Calculated properties

Mo3Si4Ge2 [C2] by MACE-MPA-0 (machine-learned potential) → volume 14.1 Å³ per atom
Cs6OTe2 [Fm-3m] by MACE-MPA-0 (machine-learned potential) (remark: without LO-TO splitting) → top optical phonon 190 cm⁻¹
Zr2Ge [I4/mcm] by r2SCAN+SOC → volume 20.0 Å³ per atom
MgScPt2Ga2 [P-3m1] by r2SCAN+rVV10 → density of states within about 0.2 eV of the Fermi level 0.403 states/eV per atom
Zr5ScC3 [Cm] by DFT-PBEsol → energy of formation -0.67 eV per atom
Ir2InGa [P4/mmm] by vdW-DF-cx → volume 15.4 Å³ per atom
SrNiSn2Ge [I4mm] by DFT-r2SCAN → energy of formation -0.45 eV per atom
Sr3Hf2PbO9 [P-3m1] by SevenNet-l3i5 (machine-learned potential) (remark: without LO-TO splitting) → top optical phonon 820 cm⁻¹
Li3TaTe4 [P-43m] by CAM-B3LYP → calculated smallest direct gap 5.416 eV
In4BiSb3 [P-43m], uniaxial strain ε = +1.6% along [001] by DFT-r2SCAN → volume 36.2 Å³ per atom
K6B2Sb3As [P1] by DFT-PBEsol → mean electron mass 0.74 electron masses
calcium metagermanate perovskite [Pnma], uniaxial strain ε = -0.5% along [001] by r2SCAN+D3(BJ) → volume 10.2 Å³ per atom [expt.: unstrained CaGeO3 (Pnma): volume 10.32 Å³/atom (diffraction)]